According to G0W0 from r2SCAN, plus r2SCAN's shift by spin-orbit coupling, Cs3Sb2Br9 [P-3m1] (on the r2SCAN+rVV10 structure) has a calculated band gap of 3.0 eV. Experiment gives it an optical gap of 2.52 eV (powder, absorption edge).